Computed values

When LaMg3 (Fm-3m) is measured, the volume is 26.16 Å³/atom (diffraction). With r2SCAN, we obtain for LaMg3 (P63/mmc) a mean atomic volume of 27.6 Å^3/atom. Calculations on SrCaSb (I4/mmm, No. 139) with PBEsol yield a VRH shear modulus G of 25.44 GPa, a Young's modulus (Voigt–Reuss–Hill average) of 61.27 GPa, a C11 of 61.96 GPa, a C12 of 20.31 GPa, a C13 of 15.85 GPa and a C33 of 84.67 GPa. Calculations on CaSc2ZrO6 (R3, No. 146) (7.5 GPa) with PBEsol yield a calculated bandgap energy of 4.45 eV. With PET-OMAD-S (machine-learned potential), we obtain for Li2CdSiSe4 (I-42m) a minimum optical phonon frequency ω_min at the Γ point (imaginary modes negative) of 54.32 cm^-1. With SevenNet-l3i5 (machine-learned potential), we obtain for LaPtAl4Ge2 (R-3m, No. 166) a VRH shear modulus G of 26.55 GPa, a Young's modulus (Voigt–Reuss–Hill average) of 72.49 GPa, a C11 of 129.1 GPa, a C12 of 73.49 GPa, a C13 of 69.19 GPa and a C33 of 126.1 GPa. Calculations on Mg2STe (P3m1) (-3% uniaxial strain along [0001]) with HSE06 yield a calculated bandgap energy of 2.55 eV. Measurements on Ca3AlN3 (monoclinic, P21/c) find a density of 2.993 g/cm³ (single crystal, calculated from X-ray cell). With r2SCAN, we obtain for Ca3AlN3 (P4/mmm, No. 123) a unit cell dimension a of 3.547 Å, a c-axis length of 9.019 Å, a crystal density of 2.770 g cm⁻³, a mean nearest-neighbor separation of 2.092 Å, a shortest N–neighbor distance in the first coordination shell of 1.747 Å and a distance from N to its farthest first-shell neighbor of 2.508 Å. With PBEsol, we obtain for CsRbKNaS2 (Pmm2) a relative permittivity εr (electronic contribution, averaged over directions) of 3.761 and a zero-frequency electronic refractive index (directional average) of 1.939. With TM, we obtain for SrMgNI (P-3m1, No. 164) a calculated bandgap energy of 1.14 eV. With HSE06, we obtain for TaAu5 (C2/m, No. 12) (+3% (001) biaxial strain) a mean atomic volume of 18.0 Å^3/atom. In the lab, unstrained YTaO4 (C2/c) shows a band gap of 5.0 eV (transmittance). Calculations on M'-YTaO4 (P2/c) (-1% biaxial strain in the (100) plane) with CAM-B3LYP yield a calculated min. direct gap of 9.309 eV. Calculations on beta-TeO3 (4 GPa) with r2SCAN yield a relative change in volume ΔV/V0 of -3.423 %. Calculations on FeB-type TiSi (Pnma, No. 62) with optB86b-vdW yield a DOS near EF (about ±0.2 eV) of 0.309 states/eV per atom. With MACE-MPA-0 (machine-learned potential), we obtain for InAl3N3As (R3m, No. 160) (+0.75% (0001) biaxial strain) (remark: without LO-TO splitting) a highest optical phonon frequency at Γ of 711 cm^-1. With PBEsol, we obtain for ordered W0.5Mo0.5Pt (P4/mmm, No. 123) a DOS near EF (about ±0.2 eV) of 0.847 states/eV per atom, a mean Fermi velocity ⟨vF⟩ of 4.155 10⁵ m/s, a VRH shear modulus G of 160.6 GPa, a Young's modulus (Voigt–Reuss–Hill average) of 411.5 GPa, a C11 of 622.7 GPa and a C12 of 97.37 GPa. With rVV10, we obtain for Mo3HfS7Te (P3m1, No. 156) a C33 of 58.33 GPa, a C44 of 10.03 GPa and a Voigt-Reuss-Hill Poisson ratio ν_VRH of 0.282. Calculations on LaSc2NC2 (P-3m1) (on the lattice of LaSc2NO2) with PBEsol (remark: without LO-TO splitting) yield a highest optical phonon frequency at Γ of 558 cm^-1. With HISS, we obtain for FeSi-type RuSi ([001] axis strained uniaxially by +3%) a mean atomic volume of 12.8 Å^3/atom. With HSE06, we obtain for Mg2Sc2Ag3 (R-3m, No. 166) a calculated bandgap energy of 0.00 eV. Calculations on ordered In0.5Ga0.5Sb0.25As0.75 (Cm, No. 8) with HSEsol+SOC yield an average electron effective mass of 0.03 m_0. With r2SCAN+SOC, we obtain for LaAlTe2 (Pm) a mean atomic volume of 29.8 Å^3/atom. Calculations on ZrSn2S6 (C2/m, No. 12) with BEEF-vdW yield a mean atomic volume of 25.5 Å^3/atom. With r2SCAN, we obtain for PdIn2 (I4/mcm, No. 140) a mean atomic volume of 20.5 Å^3/atom. With PBEsol, we obtain for Mg2CuInSe4 (I-42m, No. 121) (remark: doubtful) a relative permittivity εr (electronic contribution, averaged over directions) of 7.861, a directionally averaged lattice thermal conductivity κL at room temperature of 6.428 W m-1 K-1, a κL (⊥ c, 300 K) of 6.856 W m-1 K-1, a lattice thermal conductivity in the c direction at room temperature of 5.571 W m-1 K-1, an isotopically pure lattice thermal conductivity κ_pure at room temperature, averaged over x, y and z of 6.538 W m-1 K-1 and a zero-frequency electronic refractive index (directional average) of 2.804. Calculations on ordered Cs1.5Rb0.5NaP (P3m1, No. 156) with PBEsol yield a mean atomic volume of 36.3 Å^3/atom. Calculations on SrHgSn (P63mc) with r2SCAN+SOC yield a mean atomic volume of 29.2 Å^3/atom. With PBEsol, we obtain for ZnSiN2 (R-3m) (+0.8% uniaxial strain along [0001]) a unit cell dimension a of 2.818 Å, a c-axis length of 15.02 Å, a crystal density of 5.860 g cm⁻³, a mean nearest-neighbor separation of 1.989 Å, a shortest Si–neighbor distance in the first coordination shell of 1.917 Å and a distance from Si to its farthest first-shell neighbor of 1.917 Å. Calculations on Ag2HgSiSTe3 (Cm, No. 8) with HSE06 yield a calculated min. direct gap of 1.123 eV and a hole eff. mass (directional harmonic avg.) of 0.257 m_0. Calculations on AgH4WNS4 (I-4, No. 82) with vdW-DF2 yield a mean atomic volume of 18.6 Å^3/atom. With HSE06, we obtain for PtAgCu2 (P4mm) a calculated bandgap energy of 0.00 eV. Calculations on AgCuIn2Te4 (I-4) (at 4 GPa) with r2SCAN yield a mean atomic volume of 29.9 Å^3/atom. Calculations on Li2TiCrS4 (P2/m, No. 10) with HSE06 (remark: doubtful) yield a calculated bandgap energy of 1.37 eV.